Computed values

Calculations on CsCl-type LiAg (Pm-3m) with PBEsol (remark: doubtful) yield a Fermi-surface average of v_F of 8.735 10⁵ m/s.

As measured, CsCl (Pm-3m) has a highest zone-centre phonon of 101 cm⁻¹ (film, far-infrared transmission). Calculations on rock-salt CsCl (Fm-3m) with PBEsol (remark: without LO-TO splitting) yield a highest optical phonon frequency at Γ of 98 1/cm.

With SevenNet-l3i5 (machine-learned potential), we obtain for α-Sn (Fd-3m) (biaxially strained by +2.4% in the (111) plane) an energy relative to the unstrained structure of 3.782 meV/atom and an average in-plane stress (σ_xx + σ_yy)/2 (tensile > 0) of 0.717 GPa.

When InP (F-43m) is measured, the bulk modulus is 72.7 GPa. Calculations on cubic InP (F-43m) with LDA yield a compression modulus of 71 GPa.

With r2SCAN, we obtain for cubic SrLi (Pm-3m) a cell volume per atom of 39.0 Å3/atom.

Calculations on tetragonal LiNiBC (P4/nmm) with LDA yield a minimum optical phonon frequency ω_min at the Γ point (imaginary modes negative) of -59.55 1/cm.

When SiC (27-layer polytype, R3m) is measured, the volume is 10.34 Å³/atom (diffraction). Calculations on trigonal SiC (P3m1) with GFN1-xTB (tight binding) yield a cell volume per atom of 11.3 Å3/atom.

In experiments on BeS (F-43m), the band gap is 5.5 eV. With GW (G0W0@PBE), we obtain for zinc-blende BeS (F-43m) a calculated band-gap energy of 4.40 eV.

Calculations on K2SnF6 (Fm-3m) with r2SCAN yield a calculated band-gap energy of 6.48 eV.

With PET-OMAD-S (machine-learned potential), we obtain for tetragonal TiTaC2 (P4/mmm) a c44 of 130.6 GPa, a Voigt-Reuss-Hill Poisson ratio ν_VRH of 0.239, a v_L (polycrystal) of 7.043 km/s, a v_t (polycrystal) of 4.125 km/s and a Debye temperature from elastic wave velocities of 623.0 K.

Calculations on tetragonal ordered AgBr0.5Cl0.5 (P4/mmm) with PBE yield a Debye temperature from elastic wave velocities of 138.5 K.

In experiments on unstrained SrTe (Fm-3m), the smallest direct gap is 3.6 eV (optical spectroscopy). With PBEsol, we obtain for rock-salt SrTe (Fm-3m) (ε_biax = +2.4% in the (110) plane, all other strains zero) a calculated band-gap energy of 1.59 eV.